AlInN₄Sc₂ [Cmmm, No. 65] by PET-OMAD-S+D3(BJ) (machine-learned potential) => G_VRH 144.0 GPa, E_VRH 348.4 GPa, Poisson's ratio (Voigt–Reuss–Hill average) 0.209, vL (polycrystal) 8.327 km/s, transverse sound velocity vt of the polycrystalline aggregate 5.049 km/s, θD^el 756.9 K
Nb₄Pt [R-3m, No. 166] by PET-OMat-S (machine-learned potential) => atomic volume 18 Å³/atom
OTi₄ [Pm-3m, No. 221] by DFT (PBEsol) (remark: without LO-TO splitting) => highest phonon wavenumber at q = 0 (without LO–TO splitting) 584 cm^-1
AlMo₄Pt₃ [Amm2, No. 38] by r2SCAN meta-GGA => resistivity ρ at 300 K 44 uOhm cm
BaLa₂Zn₃ [P4/mmm, No. 123] by r2SCAN meta-GGA => electronic density of states near the Fermi level (within about 0.2 eV) 0.791 states/eV per atom, free-carrier plasma energy averaged over all directions 3.793 eV, in-plane Drude plasma frequency 3.901 eV, c-axis Drude plasma frequency 3.567 eV, ρ × λ (directional average) 19.36 10⁻¹⁶ Ω m², basal-plane ρλ 17.32 10⁻¹⁶ Ω m²
AgCl₆Ta [R-3, No. 148], external pressure of 1.5 GPa by PET-OMAD-S (machine-learned potential) (remark: without LO-TO splitting) => highest phonon wavenumber at q = 0 (without LO–TO splitting) 373 cm^-1
Al₄PdSi [P4/mmm, No. 123] by r2SCAN meta-GGA => calculated density 3.859 g/cm3, avg. NN distance rNN 2.546 Å, lattice parameter a 4.231 Å, unit cell dimension c 5.826 Å, avg. NN distance at the Pd site (8 neighbors) 2.535 Å
HfO₃Pb [R3m, No. 160] by PET-OMAD-S (machine-learned potential) => atomic volume 14 Å³/atom [measured: HfO3Pb (Pbam): volume 14.10 Å³/atom (100 K, diffraction)]